r²SCAN run on Li₂Sn₃SiTe₆ in C2/m finished: average of the 6 shortest interatomic distances from the Si site = 2.909 Å
HSE06+D3 run on C4H3As3 in Pc finished: D_calc = 2.528 g/cm^3, average nearest-neighbor distance = 1.358 Å, length of lattice vector a = 5.740 Å, b = 4.447 Å, lattice parameter c = 14.26 Å, lattice parameter β (conventional cell) = 95.23 °
HSE06 run on Nb2GaC in R-3m finished: average volume per atom = 14.5 Å³/atom
r²SCAN+rVV10 run on MoSn₂S₄Se₂ in C2/m finished: average of the 6 shortest interatomic distances from the Mo site = 2.520 Å
r²SCAN run on CsKZn₂Bi₂ in P3̄m1 finished: G_Hill = 14.71 GPa, Young's modulus (Voigt–Reuss–Hill average) = 36.08 GPa, second-order elastic constant C11 = 59.01 GPa, second-order elastic constant C12 = 21.45 GPa, second-order elastic constant C13 = 6.38 GPa, second-order elastic constant C33 = 29.23 GPa
PBEsol run on Ag₃NbS₃Se in R3m finished: calculated smallest direct gap = 1.933 eV
TM run on BiNiO₃ in R3̄c finished: electronic DOS in a window of about ±0.2 eV centered on the Fermi energy = 0.397 states/eV per atom
r²SCAN run on AgInS₂ in R3̄m finished: length of lattice vector a = 3.787 Å, lattice parameter c = 19.27 Å, D_calc = 5.968 g/cm^3, average nearest-neighbor distance = 2.682 Å; vs measured: a = 3.76, c = 19.364 Å (diffraction); AgInS2 (chalcopyrite, I-42d): density 5 g/cm³ (X-ray)
PET-OMat-S (machine-learned potential) run on Ba2Mg6In in P-3m1 (remark: without LO-TO splitting) finished: top zone-centre optical mode = 226 cm⁻¹
N12 run on CoAg₄Al₃ in R3m, treated as non-magnetic (remark: doubtful: it includes the strain energy of another functional's geometry) finished: relative energy (reference: run with ferromagnetic initial moments) = 8.17 meV per Co atom
HSE06+D3 run on C16H22Br6F2N2Si in P-1 finished: electron band mass = 2.02 m_0
PBEsol run on Rh₃Cu₂ in R3̄m finished: incompressibility = 235 GPa
PBE0 run on BaGa₄O₇ in Pmn2₁ finished: calculated bandgap = 5.26 eV
r²SCAN run on Al₄SiO₈ in C2/m, -1.2% isotropic strain within the (001) plane finished: average volume per atom = 9.3 Å³/atom
PBEsol run on CuCN in P6mm, +2.4% isotropic strain within the (112̄0) plane finished: calculated bandgap = 0.93 eV
rev-vdW-DF2 run on HfTiBr₆ in P3̄1m, +3% isotropic strain within the (112̄0) plane (remark: doubtful: the k-mesh, or the interpolation on it, may be too coarse) finished: largest atomic spin magnetic moment = 0.534 μB
r²SCAN run on InAl₇N₂As₆ in Pmm2 finished: average volume per atom = 19.7 Å³/atom
GFN1-xTB (tight binding) run on Ge₃SiC₄ in P6̄m2, under uniaxial strain of -1% in the [112̄0] direction (remark: doubtful: it relaxed to a cell whose proportions differ from the given one's by over 8%) finished: average volume per atom = 18.3 Å³/atom
HSEsol run on ScMnCl5 in C2/c, spins 90° spiral finished: net magnetic moment μ = 0.00 μB/atom
PBEsol+SOC run on EuAgAl3 in I4mm finished: net magnetic moment μ = 1.36 μB/atom
PBEsol+D3 run on ilmenite-type ZnSnO₃ in R3̄, under uniaxial strain of -3% in the [0001] direction, other dimensions fixed finished: harmonic mean of the directional hole effective masses = 2.326 m_0, strain-induced change in total energy = 6.633 meV atom⁻¹, σ_uniaxial (tensile > 0) = -6.791 GPa
PBEsol run on Ca4NiCo3 in Pmm2 finished: electronic DOS in a window of about ±0.2 eV centered on the Fermi energy = 0.933 states/eV per atom, near-EF spin polarization = -45.24 %, largest atomic spin magnetic moment = 0.937 μB
r²SCAN run on Mn₅Au in P6̄2m (remark: doubtful) finished: incompressibility = 82 GPa
HSE06 run on IrMn3Ag2 in Pm (remark: doubtful) finished: average volume per atom = 16.3 Å³/atom
LDA run on zinc-blende BeS in F4̄3m, -2% isotropic strain within the (001) plane finished: calculated smallest direct gap = 5.699 eV
PBE run on Mg₄TbNi₄Al₄ in I4/mmm finished: length of lattice vector a = 8.906 Å, lattice parameter c = 5.218 Å
r²SCAN run on LaTaO4 in Cmc21, +0.75% shear strain between [001] and [100] finished: strain-induced change in total energy = 0.253 meV atom⁻¹, shear stress component = 0.783 GPa
HSE06 run on Mg₂Hf₂Pt₄SbAs₃ in C2, -2.4% (001) biaxial strain, out-of-plane dimension fixed (remark: doubtful: the gap is so narrow that the bands may be crossed or inverted) finished: calculated smallest direct gap = 0.119 eV
SevenNet-0 (machine-learned potential) run on InAl₅SbAs₅ in P3m1 finished: incompressibility = 58 GPa
PBEsol run on Ge₃Si₂C in Cm, pressure: 12 GPa finished: electronic DOS in a window of about ±0.2 eV centered on the Fermi energy = 0.114 states/eV per atom
rev-vdW-DF2 run on WTiSSe₃ in C2/m, pressure: 1.5 GPa finished: average volume per atom = 19.9 Å³/atom
r²SCAN run on CrO in P4₂/mmc finished: average volume per atom = 11.6 Å³/atom